Calculated properties

HSE06 predicts that Mg₃ZnSe₂Te₂ (Amm2) has a calculated smallest direct gap of 2.364 eV.
In the lab, unstrained PbO (P4/nmm) shows a smallest direct gap of 2.84 eV (300 K, optical absorption). HSE06 gives alpha-lead monoxide (P4/nmm) (under uniaxial strain of +3% in the [001] direction) a calculated smallest direct gap of 3.148 eV.
HSE06 gives CuHg2GaTe3S (Cm) (+3.6% biaxial strain in the (001) plane) a calculated smallest direct gap of 0.715 eV, an energy relative to the unstrained cell of 11.17 meV/atom and a mean in-plane stress, positive in tension of 1.635 GPa.
HSE06 gives InAl₃N₃As (Pm) (at 16 GPa) (remark: doubtful) a calculated smallest direct gap of 0.272 eV.
HSE06 gives RbKLiRhH6 (P3m1) a calculated smallest direct gap of 4.585 eV.
r2SCAN gives Ba₄SbTe₂I (I4/mmm) a calculated smallest direct gap of 0.981 eV.
QSGW gives Mg2AlTaO6 (Fm-3m) a calculated smallest direct gap of 4.323 eV.
r2SCAN0 predicts that SrLu2S2H4 (I4/mmm) (+1% uniaxial strain along [100]) has a calculated smallest direct gap of 3.634 eV.
LDA gives ZrTeS₄ (P2/m) (strained +3.6% in shear between [100] and [010]) a calculated smallest direct gap of 1.079 eV.
r2SCAN50 predicts that W₂SnS₃Se₃ (Cm) (biaxial ε∥ = +1.6%, (001) plane) has a calculated smallest direct gap of 2.501 eV.
GW (G₀W₀@r2SCAN) predicts that alpha-selenium(IV) oxide (strained +0.75% in shear between [110] and [001]) has a calculated smallest direct gap of 5.831 eV.
HSE06 gives double perovskite barium zinc tungstate (biaxial ε∥ = +2.4%, (110) plane) a calculated smallest direct gap of 4.536 eV, an energy relative to the unstrained cell of 11.92 meV/atom and a mean in-plane stress, positive in tension of 5.723 GPa.
r2SCAN predicts that Cu₂HgSiSeS₂Te (Cm) (uniaxially strained by -1.5% along [100], zero transverse strain) has a calculated smallest direct gap of 0.526 eV.
LDA predicts that ZnSnSeO6 (P312) (on the lattice of CdSnSeO6) has a calculated smallest direct gap of 0.936 eV.
rev-vdW-DF2 predicts that carbon diselenide (CSe₂) (R3̄c) has a calculated smallest direct gap of 2.233 eV.
HSE06 predicts that molybdenum dinitride (MoN₂) (P6₃/mmc) (uniaxially strained by +2.4% along [112̄0], zero transverse strain) has a calculated smallest direct gap of 1.464 eV.
optB86b-vdW predicts that Pb3MgS2Se2 (R-3m) (on the lattice of Pb3CdS2Se2) has a calculated smallest direct gap of 0.638 eV.
As measured, ZnGa2GeN4 (alloy, P63mc) has a band gap of 3.02 eV. GLLB-SC gives ZnGa₂GeN₄ (I4̄2m) a calculated smallest direct gap of 2.840 eV.
HSE06 predicts that BaSrCdP2 (Cmc21) (on the lattice of BaSrZnP2) has a calculated smallest direct gap of 1.649 eV.
PBEsol gives HfTi₂SiO₈ (Imm2) (lattice fixed to that of HfTi₂GeO₈) a calculated smallest direct gap of 1.608 eV.
PBEsol predicts that Zn₂HgSbI₃ (Pm) has a calculated smallest direct gap of 0.292 eV.
r2SCAN predicts that Si₆CSn₂Ge₃ (C2) (biaxial ε∥ = +1.6%, (001) plane) (remark: doubtful: the gap is so narrow that the bands may be crossed or inverted) has a calculated smallest direct gap of 0.056 eV.
HSE06 gives MgCdSSe (P3m1) (at 2 GPa) a calculated smallest direct gap of 2.501 eV.
As measured, unstrained BeSe (zincblende, F-43m) has a smallest direct gap of 5.5 eV (direct gap at zone centre). HSE06+D3 gives BeSe (P4/nmm) (-0.5% uniaxial strain along [100]) a calculated smallest direct gap of 3.566 eV, an energy relative to the unstrained cell of 0.224 meV/atom and a uniaxial stress, positive in tension of -0.663 GPa.
HSE06 predicts that LiCuGa₂Se₂S₂ (C2) has a calculated smallest direct gap of 2.545 eV.
optB88-vdW predicts that Sc₂CF₂ (R3̄m) (biaxial ε∥ = +2.25%, (0001) plane) has a calculated smallest direct gap of 1.558 eV.
HSE06 gives silver perrhenate (AgReO₄) (I4̄) a calculated smallest direct gap of 4.308 eV.
Experimentally, unstrained SnTe (Fm-3m) has a band gap of 0.3 eV (0 K). HSE06 predicts that β-tin monotelluride (uniaxially strained by +3% along [110], zero transverse strain) has a calculated smallest direct gap of 0.335 eV, an energy relative to the unstrained cell of 12.15 meV/atom and a uniaxial stress, positive in tension of 3.189 GPa.
LDA gives K₂BeGeTe₄ (I4̄) (+3% (001) biaxial strain, out-of-plane dimension fixed) a calculated smallest direct gap of 1.311 eV.
r2SCAN+D4+SOC gives InGa3Al2As6 (Pmm2) (on the lattice of InGa3Al2P6) a calculated smallest direct gap of 1.296 eV.
Measurements on Se (P3121) find a smallest direct gap of 1.95 eV (at an unstated temperature). HSE06+D3 gives t-selenium a calculated smallest direct gap of 2.384 eV.
Measurements on MgGeN2 (Pna21) find a band gap of 4.28 eV (film, optical transmittance). PBEsol gives magnesium germanium nitride (MgGeN₂) (P3m1) (under uniaxial strain of -2% in the [0001] direction) a calculated smallest direct gap of 0.250 eV.